Compound, Symmetry, Case, Functional, Result, experiment
FePdAs, P4/nmm, on the lattice of FePdP, revTPSS, R(589 nm) 48.53 %; n(589 nm) 3.109; extinction coefficient at 589 nm 2.698; n(193 nm) 2.033; extinction coefficient at 193 nm 1.852, -
NbW3S4Se4, Imm2, +3% uniaxial strain along [001], vdW-DF-C09, D(E) averaged from about 0.4 eV below to about 0.4 eV above E_F 0.310 states/eV per atom, -
rh-indium oxide, -, +2.25% shear strain between [1-100] and [11-20], HLE16, computed lowest direct band-gap energy E_dir 2.326 eV, unstrained In2O3 (Ia-3): band gap 2.6 eV
TiMoRu2, P4/mmm, +1.6% biaxial strain in the (100) plane, PET-MAD-S 1.6 (machine-learned potential), ΔE vs. the undeformed cell 8.533 meV atom⁻¹; mean in-plane stress (negative in compression) 5.953 GPa, -
MoSi2-type Ti2Pd, I4/mmm, +1.5% uniaxial strain along [001], PBEsol, mean atomic volume 15.6 Å3/atom, unstrained Ti2Pd (I4/mmm): volume 16.00 Å³/atom (diffraction)
CdHf2Mo, P4/mmm, -, LAK, mean atomic volume 20.9 Å3/atom, -
Cs3NbO4, Imm2, +1.5% biaxial strain in the (001) plane, r²SCAN, conduction-band effective mass 0.55 m_e, -
GdSc2ZnN, P4/mmm, at 5 GPa, HSE06, mean atomic volume 18.0 Å3/atom, -
Sr2Cu2O5, Pbam, -1.2% uniaxial strain along [100], PBEsol, D(E) averaged from about 0.4 eV below to about 0.4 eV above E_F 0.565 states/eV per atom; ΔE vs. the undeformed cell 0.747 meV atom⁻¹; uniaxial tensile stress (negative in compression) -1.643 GPa, -
RuCoNiCu2Al5, Amm2, -1.2% uniaxial strain along [001], rMS-RPBEl, net magnetization 0.04 μB per atom, -
epsilon-bismuth oxide, -, +2% uniaxial strain along [100], evGW0@PBEsol, computed lowest direct band-gap energy E_dir 3.178 eV; median of the optical transition energies 6.990 eV, "unstrained Bi2O3 (β, tetragonal, P-421c): band gap 2.58 eV"
Cs2AgRhCl6, Fm-3m, -, PET-OMAD-S (machine-learned potential), mean atomic volume 25.3 Å3/atom, -